DFT results

Calculations on InSnO3I in No. 47 with GGA-PBEsol yield a cell parameter a of 3.732 angstrom, a lattice parameter b of 4.131 angstrom, a cell parameter along the c axis of 6.613 angstrom, a density of 6.653 g cm⁻³, a mean nearest-neighbor separation of 2.169 angstrom and a mean I–neighbor distance (4 nearest neighbors) of 2.784 angstrom. With PBE+D3(BJ), we obtain for BiSb3Se2Te4 in No. 8 a cell parameter a of 19.91 angstrom, a lattice parameter b of 4.224 angstrom, a cell parameter along the c axis of 7.290 angstrom, a density of 6.798 g cm⁻³, a mean nearest-neighbor separation of 2.902 angstrom and a lattice angle β of the conventional cell of 98.08 deg. Calculations on Ga3AlP4 in No. 8 with GGA-PBE yield a cell parameter a of 6.741 angstrom, a lattice parameter b of 3.894 angstrom, a cell parameter along the c axis of 12.91 angstrom, a density of 3.584 g cm⁻³, a mean nearest-neighbor separation of 2.382 angstrom and a mean Al–neighbor distance (4 nearest neighbors) of 2.381 angstrom. With GGA-PBE, we obtain for O-site N (site 3 of 3) in tantala in No. 65 (+1.5% biaxial strain in the (001) plane, 1/20 doping) a cell parameter a of 3.929 angstrom, a lattice parameter b of 13.35 angstrom, a cell parameter along the c axis of 3.886 angstrom, a ⟨d⟩ from the doped site to its 2 NNs of 1.973 angstrom and a relative change in mean atomic volume of 0.184 %. Calculations on InGa2Al2As5 in No. 8 with GGA-PBEsol yield a cell parameter a of 7.045 angstrom, a lattice parameter b of 4.069 angstrom and a cell parameter along the c axis of 16.80 angstrom. With GGA-PBEsol, we obtain for P-site Se (site 3 of 6) in GaAlP2 in No. 156 (dopant: Se, 16.7%) a cell parameter a of 3.912 angstrom, a cell parameter along the c axis of 19.01 angstrom, a ⟨d⟩ from the doped site to its 4 NNs of 2.481 angstrom and a relative change in mean atomic volume of 3.587 %. With r²SCAN, we obtain for Pb2MoWO8 in No. 82 a cell parameter a of 5.475 angstrom and a cell parameter along the c axis of 12.04 angstrom. Calculations on LuNi2Si2 in No. 139 (ε_biaxial = -1%, strain plane (001)) with GGA-PBEsol yield a cell parameter a of 3.831 angstrom and a cell parameter along the c axis of 9.515 angstrom. With GGA-PBEsol, we obtain for Si-site Ga in Pt2GeSi in No. 11 (1/8 substitution) a cell parameter a of 5.647 angstrom, a lattice parameter b of 3.653 angstrom, a cell parameter along the c axis of 6.041 angstrom, a ⟨d⟩ from the doped site to its 8 NNs of 2.665 angstrom and a relative change in mean atomic volume of 0.144 %. With GGA-PBEsol, we obtain for Ag-site Cd in SrAgAs in No. 194 (dopant: Cd, 25%) a cell parameter a of 4.554 angstrom, a cell parameter along the c axis of 8.241 angstrom, a ⟨d⟩ from the doped site to its 3 NNs of 2.629 angstrom and a relative change in mean atomic volume of 2.214 %. With GGA-PBEsol, we obtain for As-site Si (next to 1 Ga and 3 In) in CuPt-ordered InGaAs2 in No. 160 (1/14 substitution) a cell parameter a of 4.143 angstrom, a cell parameter along the c axis of 20.54 angstrom, a ⟨d⟩ from the doped site to its 4 NNs of 2.496 angstrom and a relative change in mean atomic volume of -0.350 %. Calculations on Ti-site vanadium in HfZrTi2N4 in No. 2 (1/8 substitution) with r²SCAN yield a cell parameter a of 3.123 angstrom, a lattice parameter b of 5.350 angstrom, a cell parameter along the c axis of 5.418 angstrom, a ⟨d⟩ from the doped site to its 6 NNs of 2.182 angstrom and a relative change in mean atomic volume of -0.433 %. With PBE+D3(BJ), we obtain for antimony selenoiodide in No. 62 a cell parameter a of 8.617 angstrom, a lattice parameter b of 4.109 angstrom and a cell parameter along the c axis of 10.40 angstrom. Measurements on SbSeI (Pnma) find a = 8.708, b = 4.131, c = 10.422 Å (on the paper's own axes). With r²SCAN, we obtain for AlGa2N3 in No. 44 a cell parameter a of 3.151 angstrom, a lattice parameter b of 9.452 angstrom, a cell parameter along the c axis of 4.451 angstrom, a density of 5.221 g cm⁻³, a mean nearest-neighbor separation of 1.907 angstrom and a min. internuclear distance of 1.885 angstrom. With r²SCAN, we obtain for Ag-site Li in AgCu2 in No. 164 (1/9 substitution) a cell parameter a of 2.693 angstrom, a cell parameter along the c axis of 6.405 angstrom, a ⟨d⟩ from the doped site to its 12 NNs of 2.679 angstrom and a relative change in mean atomic volume of -1.615 %. Calculations on CdZn3S4 in No. 215 with GGA-PBE yield a cell parameter a of 5.566 angstrom.